{"formula": "indium gallium aluminum antimonide (InGa₂AlSb₄)", "sg": "P4̄2m, No. 111", "case": "(001) biaxial strain, ε = +2%", "xc": "DFT-HSE06", "remark": "without LO-TO splitting", "highest zone-center phonon frequency [cm⁻¹]": 302}
{"formula": "C2 Ge1 Si5", "sg": "Amm2, No. 38", "case": "P = 3 GPa", "xc": "DFT-PBEsol", "remark": "without LO-TO splitting", "highest zone-center phonon frequency [cm⁻¹]": 676}
{"formula": "B1 Si2 Zr6", "sg": "P6̄2m, No. 189", "xc": "MACE-MPA-0 (machine-learned potential)", "remark": "without LO-TO splitting", "highest zone-center phonon frequency [cm⁻¹]": 274}
{"formula": "gold tantalum sulfide (Au₃TaS₄)", "sg": "P4̄3m, No. 215", "xc": "DFT-PBEsol", "remark": "without LO-TO splitting", "highest zone-center phonon frequency [cm⁻¹]": 379}
{"formula": "Al5 As3 In1 P3", "sg": "P3m1, No. 156", "xc": "DFT-PBEsol", "remark": "without LO-TO splitting", "highest zone-center phonon frequency [cm⁻¹]": 452}
{"formula": "NiAuBi2", "sg": "P-3m1", "xc": "PET-OMat-S (machine-learned potential)", "remark": "without LO-TO splitting", "highest zone-center phonon frequency [cm⁻¹]": 185}
{"formula": "zinc indium zirconium nitride (ZnIn₂ZrN₄)", "sg": "I4̄, No. 82", "xc": "DFT-r2SCAN", "remark": "without LO-TO splitting", "highest zone-center phonon frequency [cm⁻¹]": 685}
{"formula": "SrAuP", "sg": "P-6m2", "xc": "DFT-r2SCAN", "remark": "without LO-TO splitting", "highest zone-center phonon frequency [cm⁻¹]": 218}
{"formula": "Zn5S4Se", "sg": "R3m", "xc": "HSE03", "remark": "without LO-TO splitting", "highest zone-center phonon frequency [cm⁻¹]": 336}
{"formula": "intermetallic Zr₂Co₂Ag", "sg": "Immm, No. 71", "case": "(001) biaxial strain, ε = -0.75%", "xc": "DFT-PBEsol", "remark": "without LO-TO splitting", "highest zone-center phonon frequency [cm⁻¹]": 294}
{"formula": "beta-Ga2O3", "sg": "C2/m", "experimental value": "highest zone-centre phonon = 767.3 cm⁻¹ (beta, monoclinic, 293 K, polarized micro-Raman)", "xc": "PET-OMAD-S (machine-learned potential)", "remark": "without LO-TO splitting", "highest zone-center phonon frequency [cm⁻¹]": 726}
{"formula": "In2Ga2P3Bi", "sg": "Cmm2", "xc": "DFT (LDA)", "remark": "without LO-TO splitting", "highest zone-center phonon frequency [cm⁻¹]": 324}
{"formula": "rhombohedral moly disulfide", "experimental value": "MoS2 (P63/mmc): highest zone-centre phonon = 470 cm⁻¹ (300 K, infrared reflectivity)", "xc": "GFN1-xTB (tight binding)", "remark": "doubtful: it relaxed to a cell whose proportions differ from the given one's by over 8%; without LO-TO splitting", "highest zone-center phonon frequency [cm⁻¹]": 403}
{"formula": "H1 In1 Se1", "sg": "P1̄, No. 2", "xc": "DFT (LDA)", "remark": "doubtful: it relaxed to a cell whose proportions differ from the given one's by over 8%; without LO-TO splitting", "highest zone-center phonon frequency [cm⁻¹]": 4283}
{"formula": "zinc palladium phosphide (ZnPdP)", "sg": "F4̄3m, No. 216", "xc": "DFT-PBEsol", "remark": "without LO-TO splitting", "highest zone-center phonon frequency [cm⁻¹]": 238}
{"formula": "intermetallic BaSrAgBi", "sg": "F4̄3m, No. 216", "xc": "DFT-r2SCAN", "remark": "without LO-TO splitting", "highest zone-center phonon frequency [cm⁻¹]": 98}
{"formula": "intermetallic Rh₅Mg", "sg": "Cmmm, No. 65", "xc": "HSE12", "remark": "without LO-TO splitting", "highest zone-center phonon frequency [cm⁻¹]": 315}
{"formula": "copper nickel zirconium oxide (Cu₂NiZrO₄)", "sg": "P2/m, No. 10", "xc": "PET-OMat-S (machine-learned potential)", "remark": "without LO-TO splitting", "highest zone-center phonon frequency [cm⁻¹]": 687}
{"formula": "O5 P1 Ta1", "sg": "P4/nmm, No. 129", "case": "P = 10 GPa", "xc": "DFT-r2SCAN", "remark": "without LO-TO splitting", "highest zone-center phonon frequency [cm⁻¹]": 1241}
{"formula": "intermetallic WFe₂Ni", "sg": "P4/mmm, No. 123", "xc": "DFT-PBEsol", "remark": "without LO-TO splitting", "highest zone-center phonon frequency [cm⁻¹]": 267}
{"formula": "copper titanium arsenide (Cu₂TiAs₂)", "sg": "P3̄m1, No. 164", "xc": "DFT-PBEsol", "remark": "without LO-TO splitting", "highest zone-center phonon frequency [cm⁻¹]": 237}
{"formula": "Sn3MgO4", "sg": "Amm2", "case": "+4.5% shear strain between [010] and [100]", "xc": "rVV10", "remark": "without LO-TO splitting", "highest zone-center phonon frequency [cm⁻¹]": 552}
{"formula": "intermetallic Li₃TbBi₂", "sg": "P3̄m1, No. 164", "xc": "PET-OMat-S (machine-learned potential)", "remark": "without LO-TO splitting", "highest zone-center phonon frequency [cm⁻¹]": 357}
{"formula": "As1 Bi2 In4 P1", "sg": "P4̄2m, No. 111", "xc": "DFT-PBEsol", "remark": "without LO-TO splitting", "highest zone-center phonon frequency [cm⁻¹]": 267}